Calculated properties

Mg2 Pb2 S5 Sn1 (R3m), +2.4% uniaxial strain along [0001], other dimensions held by DFT (r2SCAN) (remark: without LO-TO splitting) -> ω_max(Γ) 320 cm⁻¹
Ge1 N8 Si5 (F4̄3m), -0.8% uniaxial strain along [111] by DFT (r2SCAN) (remark: without LO-TO splitting) -> ω_max(Γ) 998 cm⁻¹
Ge3S2Se2Te2 (P3m1), on the lattice of Hf3S2Se2Te2 by r²SCAN+rVV10 (remark: without LO-TO splitting) -> ω_max(Γ) 310 cm⁻¹
Fe1 Mn1 Pd1 (I4mm) by DFT-PBEsol (remark: not the ground state; doubtful: the cells may be in different spin or electronic states, so their differences needn't come from the stated change; without LO-TO splitting) -> ω_max(Γ) 277 cm⁻¹
In3 Os1 Sc2 (P4/mmm) by DFT (r2SCAN) (remark: without LO-TO splitting) -> ω_max(Γ) 298 cm⁻¹
Ni2 Pt2 W1 (C2/m) by DFT-PBEsol (remark: without LO-TO splitting) -> ω_max(Γ) 225 cm⁻¹
Cd1 Te2 Zn1 (Pmm2), +2% biaxial strain in the (001) plane, other dimensions held by hybrid DFT (HSE06) (remark: without LO-TO splitting) -> ω_max(Γ) 179 cm⁻¹
Ba2 Lu2 O5 (P4/mmm), at 12 GPa by DFT-PBEsol (remark: without LO-TO splitting) -> ω_max(Γ) 812 cm⁻¹
CuAu-ordered CuInS2 (P-4m2) by DFT (LDA) (remark: without LO-TO splitting) -> ω_max(Γ) 314 cm⁻¹ [measured: CuInS2 (I-42d): highest zone-centre phonon = 328 cm⁻¹ (infrared spectroscopy)]
wurtzite MgSe, -1% biaxial strain in the (0001) plane by r²SCAN+D3(BJ)-ATM (remark: without LO-TO splitting) -> ω_max(Γ) 307 cm⁻¹
Ag10 Au1 Pt1 (Fmmm), -1.5% biaxial strain in the (100) plane by MACE-MPA-0 (machine-learned potential) (remark: without LO-TO splitting) -> ω_max(Γ) 156 cm⁻¹
Co1 Fe3 Mn2 (P4/mmm), at 2.5 GPa by MEAM (force field) (remark: without LO-TO splitting) -> ω_max(Γ) 272 cm⁻¹
Pd1 Pt1 Sb2 Sr2 (Pc) by MACE-MPA-0 (machine-learned potential) (remark: without LO-TO splitting) -> ω_max(Γ) 171 cm⁻¹
CsRb2KH4 (Cmmm) by BEEF-vdW (remark: without LO-TO splitting) -> ω_max(Γ) 719 cm⁻¹
Mo3 V1 (Cmcm) by DFT-PBEsol (remark: without LO-TO splitting) -> ω_max(Γ) 300 cm⁻¹
1T-TaS₂, +2.4% biaxial strain in the (0001) plane, other dimensions held by rVV10 (remark: without LO-TO splitting) -> ω_max(Γ) 347 cm⁻¹ [measured: unstrained TaS2 (2H, P63/mmc): highest zone-centre phonon = 400 cm⁻¹ (Raman spectroscopy)]
Ge3 Mo2 Si1 (Amm2) by PET-MAD-S 1.6 (machine-learned potential) (remark: without LO-TO splitting) -> ω_max(Γ) 319 cm⁻¹
TaIrNiZn (I-4m2) by DFT-PBEsol (remark: without LO-TO splitting) -> ω_max(Γ) 222 cm⁻¹
Ti2 W3 (R3̄m), +2% biaxial strain in the (0001) plane by DFT (r2SCAN) (remark: without LO-TO splitting) -> ω_max(Γ) 272 cm⁻¹
LiMgBO3 (P-1), on the lattice of LiCdBO3 by DFT-PBEsol (remark: without LO-TO splitting) -> ω_max(Γ) 1215 cm⁻¹
B2 Co1 Pd1 (Amm2) by DFT (r2SCAN) (remark: without LO-TO splitting) -> ω_max(Γ) 760 cm⁻¹
gamma-InSe (R3m), +2.4% biaxial strain in the (0001) plane by r²SCAN+D3(BJ) (remark: without LO-TO splitting) -> ω_max(Γ) 219 cm⁻¹ [measured: unstrained InSe (gamma (layered), R3m): highest zone-centre phonon = 227 cm⁻¹ (Raman)]
Ag1 S2 Y1 (P2/m) by DFT-PBEsol (remark: without LO-TO splitting) -> ω_max(Γ) 316 cm⁻¹
Ag1 In1 Te2 (R3m) by DFT-PBEsol (remark: without LO-TO splitting) -> ω_max(Γ) 179 cm⁻¹ [measured: Ag1 In1 Te2 (I-42d): highest zone-centre phonon = 168 cm⁻¹ (far-infrared reflectivity)]